With PBEsol, we obtain for Nb2O4Se in #12 (at 6 GPa) an average volume per atom of 20.2 Å^3/atom. Calculations on NiLiO6Br in #149 with SevenNet-l3i5 (machine-learned potential) yield a polycrystalline shear modulus in the Voigt-Reuss-Hill approximation of 23.37 GPa, a Hill-averaged Young's modulus of 61.94 GPa, a stiffness matrix element C11 of 180.9 GPa, a stiffness matrix element C12 of 83.94 GPa, a stiffness matrix element C13 of 12.76 GPa and a stiffness matrix element C33 of 60.23 GPa. With LDA, we obtain for VTa3O10 in #6 a m_e* of 2.17 m₀. With optB88-vdW, we obtain for Ga7InSe8 in #156 a directional harmonic mean hole mass ⟨1/m_h*⟩⁻¹ of 0.159 m₀. Calculations on Hf2S3Te in #156 with PBE (remark: doubtful: it includes the strain energy of another functional's geometry) yield a formation energy of -1.37 eV atom⁻¹. With PBE, we obtain for zinc blende beryllium sulfide (-3% uniaxial strain along [001], other dimensions held) a lowest q = 0 optical phonon frequency ν_opt (minus sign if imaginary) of 579.8 cm^-1, a relative permittivity ε_r (electronic contribution, averaged over directions) of 5.318, a long-wavelength index of refraction (isotropic average) of 2.306 and a double refraction (n_e − n_o) of -0.022. Calculations on cubic SRO with PBEsol yield an average volume per atom of 12.0 Å^3/atom. When SrRuO3 (Pnma) is measured, the volume is 12.08 Å³/atom (diffraction). With BLYP, we obtain for AlB3N2Sb2 in #160 (remark: doubtful: it includes the strain energy of another functional's geometry) a formation energy of 0.19 eV atom⁻¹. Calculations on Ba2ZrTiO6 in P4/mmm with PBE0 yield a theoretical electronic band gap of 4.01 eV. In the lab, Ba2ZrTiO6 (alloy, Pm-3m) shows a band gap of 3.3 eV (diffuse reflectance). With PBEsol, we obtain for TiTaN in #129 (+0.5% biaxial strain in the (100) plane) a theoretical electronic band gap of 0.00 eV. With SevenNet-0 (machine-learned potential), we obtain for Ge6S5Se in P2/m a polycrystalline shear modulus in the Voigt-Reuss-Hill approximation of 19.94 GPa, a Hill-averaged Young's modulus of 51.50 GPa, a Poisson's ratio (Voigt–Reuss–Hill average) of 0.291, an aggregate compressional wave velocity V_P of 3.904 km/s, a transverse sound velocity v_t of the polycrystalline aggregate of 2.120 km/s and a θ_D^el of 255.0 K. Calculations on CsPbI2Br in Pmmm (started as P21/m) with revPBE+D3 yield an average volume per atom of 47.5 Å^3/atom. In experiments on CsPbI2Br (P21/m), the volume is 48.16 Å³/atom (295 K, diffraction). With PBE+D3(BJ), we obtain for Sb4S3Se3 in #11 (-0.5% biaxial strain in the (001) plane) a directional harmonic mean hole mass ⟨1/m_h*⟩⁻¹ of 0.492 m₀, a strain energy per atom of 0.355 meV/atom and an average in-plane normal stress (+ tensile, − compressive) of -0.436 GPa. Calculations on bct tin in #139 with r²SCAN yield an average volume per atom of 27.1 Å^3/atom. Measurements on it find a volume of 29.51 Å³/atom (diffraction). With PBE, we obtain for GaAg2 in #189 (+1% biaxial strain in the (0001) plane) a unit cell dimension a of 7.883 angstrom, a c-axis lattice parameter of 2.926 angstrom, a theoretical density of 9.030 g cm⁻³, a mean nearest-neighbour (NN) spacing of 2.785 angstrom, a shortest bond length from Ga to its first coordination sphere of 2.743 angstrom and a first-shell Ga bond distance (max.) of 2.926 angstrom. Calculations on TbV2Fe10 in Immm with PBE yield an average volume per atom of 12.9 Å^3/atom. With PBE, we obtain for SnCu2GeO6 in #146 a formation energy of -1.07 eV atom⁻¹. With r²SCAN, we obtain for Ga2AlSb3 in C2221 an average volume per atom of 29.1 Å^3/atom. Calculations on Al4NiPt2Co in #38 (+4.5% biaxial strain in the (001) plane) with r²SCAN yield an average volume per atom of 13.7 Å^3/atom. Calculations on zirconium titanate in #115 with HSE06 yield a theoretical direct gap E_g,dir of 3.972 eV. Measurements on ZrTiO4 (alloy, Pbcn) find a band gap of 3.65 eV (diffuse reflectance at room temperature). With optB88-vdW, we obtain for HfTiPb2O6 in #25 (-3% biaxial strain in the (001) plane, other dimensions held) (remark: doubtful) a directional harmonic mean hole mass ⟨1/m_h*⟩⁻¹ of 0.460 m₀. Calculations on Ni3Sb in #221 with PBE yield a theoretical density of 9.488 g cm⁻³, a mean nearest-neighbour (NN) spacing of 2.641 angstrom, a unit cell dimension a of 3.736 angstrom and an average distance from the Sb site to its 12 nearest neighbors of 2.641 angstrom. With MEAM (force field), we obtain for hcp copper (-0.8% biaxial strain in the (0001) plane) a strain energy per atom of 1.411 meV/atom and an average in-plane normal stress (+ tensile, − compressive) of -2.457 GPa. Calculations on Li3Na3P2 in #156 with GW (G0W0 from PBEsol) yield a theoretical electronic band gap of 1.74 eV.